Calculated properties

- zinc blende carborundum: PBE longitudinal speed of sound in a polycrystal 12.13 km/s, transverse speed of sound in a polycrystal 7.756 km/s, elastic Debye temperature 1160 K; vs experimental value: longitudinal speed of sound 11.2 km/s (cubic), Debye temperature 1200 K (3C, quoted as acoustic-phonon Debye temperature, approximate); SiC (phase not stated): transverse speed of sound 7.27 km/s
- Li₂TaNbO₆ (11-20) surface (#148), d_slab = 7.8 Å: revPBE ionization energy 6.62 eV
- C40 CrSi2 (P6222), neutral Si-on-Cr antisite, 27-atom cell: PBEsol mean outward shift of the defect site's first shell of neighbours 0.027 Å, largest shift of a host atom 0.200 Å
- NiCdSb4 (P21/c), (001) surface, 13.3 Å film: PBE (remark: doubtful) density of states within about 0.2 eV of the Fermi level 0.385 states/eV per atom
- Si₂GeC (#115): LDA volume 14.5 Å³/atom
- Hf₂ZrPtS₈ (#2): LDA (remark: doubtful: the gap is so narrow that the bands may be inverted) mean electron effective mass 0.53 m_e
- ZnSb2O4 (P42/mbc): PBE0@PBE theoretical widest gap near the Fermi level 4.256 eV, theoretical gap between filled and empty levels 4.256 eV
- InSbTe₃, point defect Pb_Sb in a sheet, doped with 25% lead: PBE (remark: doubtful) work function 4.85 eV
- CrGeTe₂ (#164): LDA density of states within about 0.2 eV of the Fermi level 0.360 states/eV per atom, mean Fermi velocity 4.896 10⁵ m/s, spin polarisation near the Fermi level 87.58 %, largest spin moment on one atom 4.073 μB
- KIn₂Ga₂ (100) surface (#139), d_slab = 11.5 Å: PBEsol surface energy 0.56 J/m2
- CuAgAl₂Se₄ (#82): PBE+D3(BJ) mean electron effective mass 0.13 m_e
- HfSnO4 (Cmmm), (010) surface, 10.2 Å film: LDA ionization energy 7.19 eV
- InTe (P63/mmc), Zn substituting for In, 1 in 16: LDA (remark: doubtful: it includes the strain energy of another functional's geometry) substitution energy 0.35 eV
- cubic zirconium(III) nitride, point defect V_N×, supercell of 32 atoms, under nitrogen-rich conditions: SevenNet-l3i5 (machine-learned potential) formation energy 3.06 eV
- BiSbSTe₂ (#6): PBEsol (remark: without LO-TO splitting) highest zone-center phonon frequency 228 cm-1
- Sr₃Ga₃Si₂TaO₁₄ (#150), point defect V_O× (next to 1 Ga and 1 Ta), supercell of 46 atoms: PBEsol mean outward shift of the defect site's first shell of neighbours -0.127 Å, largest shift of a host atom 0.368 Å
- In (I4/mmm), (001) surface, 4.3 Å film: PBE+D3(BJ) work function 3.88 eV; vs experimental value: In (I4/mmm): work function 4.12 eV
- Sr2GaSbO6 (I4/m), neutral Sb vacancy, 40-atom cell: PBEsol net spin moment of the cell 5 μB, largest spin moment on one atom 0.480 μB
- Sr₂HfZrO₆ (#87): PBEsol lattice constant a 5.725 Å, lattice constant c 8.297 Å
- BiSbTe₃ (#8), two-dimensional (2D) nanosheet, 2L: PBE+D3 ionization energy 4.78 eV
- molybdenum mononitride (10-10) surface (#194), d_slab = 7.4 Å: BLYP density of states within about 0.2 eV of the Fermi level 0.608 states/eV per atom
- Ga2NP (P3m1), (11-20) surface, 5.3 Å film: PET-OMAD-S (machine-learned potential) surface energy 0.69 J/m2
- GeSi2N4 (P21/m), (010) surface, 6.0 Å film: PBE0@PBE theoretical band gap 3.56 eV
- ordered NiGe₀.₅Si₀.₅ (#25): PBE volume 12.6 Å³/atom
- B1 strontium monotelluride (110) surface, d_slab = 4.7 Å: HSEsol ionization energy 5.17 eV
- Ga2SeS (P-6m2), Br substituting for Se, 1 in 8: PBE+D3(BJ) lattice constant a 3.712 Å, lattice constant c 15.61 Å, mean distance from the doped site to its 3 nearest neighbours 2.683 Å, change in volume per atom 0.749 %
- TiMoS₂Se₂ (#187), point defect S_Se×, pure-element reservoirs, 24-atom supercell: MACE-MPA-0 (machine-learned potential) (remark: doubtful: it includes the strain energy of another functional's geometry) formation energy -0.25 eV
- rock salt zinc monoxide (110) surface, d_slab = 7.5 Å: rigid-ion Morse (force field) surface energy 1.95 J/m2
- cubic boron monoarsenide, point defect Asᵢ×, supercell of 32 atoms: r2SCAN+D3(BJ) net spin moment of the cell 1 μB, largest spin moment on one atom 0.129 μB
- Sr2FeH6 (Fm-3m), (111) surface, 12.9 Å film: PBE (remark: doubtful) distance between the film's outermost nuclei 10.59 Å, shortest distance between two atoms 1.617 Å
- rock salt lanthanum monophosphide (#225): PBEsol lattice constant a 5.978 Å, density 5.281 g/cm³, mean distance to the nearest neighbour 2.989 Å, shortest distance between two atoms 2.989 Å; vs experimental value: a = 6.035 Å (B1), density 5.157 g/cm³ (X-ray)
- Na3Cl2Br (P-6m2), (11-20) surface, 8.0 Å film: PBE+D3(BJ) electron affinity 2.38 eV